DFT results

Cu₅In₃O₄ (C2/m, No. 12) was studied in MACE-MPA-0 (machine-learned potential), where its shear modulus (Hill average) equals 6.18 GPa and its Young's modulus (Hill average) equals 17.89 GPa.
HfO₆Pb₂Zr (P4/mmm, No. 123) was studied in PBEsol, where its volume equals 14.1 Å³ per atom.
CSnTi₂ MAX phase (P6₃/mmc, No. 194) (under biaxial strain of +0.8% in the (0001) plane) was studied in PBEsol, where its strain normal to the (0001) plane equals -0.440 %.
In experiments on Fe3S4 (Fd-3m), the ordered moment is 3.25 μB (for Fe, 10 K, neutron powder diffraction). triiron tetrasulfide (F4̄3m, No. 216) was studied in LDA+U, where its largest spin moment on one atom equals 3.367 μB.
Within r2SCAN, RbScO2 (P63/mmc) (-3% biaxial strain in the (0001) plane) is found to have a calculated smallest direct gap of 4.540 eV.
Within PBE0@PBE, tungsten dinitride (P6₃/mmc, No. 194) (-2.4% [0001] uniaxial strain) is found to have a calculated smallest direct gap of 2.624 eV.
Ge₄Si₄Ti₃Zr (C2, No. 5) (+1% axial strain along [001] at fixed cross-section) was studied in r2SCAN, where its density of states within about 0.4 eV of the Fermi level equals 0.349 states/eV per atom, its energy relative to the unstrained cell equals 1.557 meV/atom and its uniaxial stress, positive in tension equals 3.363 GPa.
CoCu (I4₁/amd, No. 141) was studied in PBE, where its energy of formation equals 0.15 eV per atom.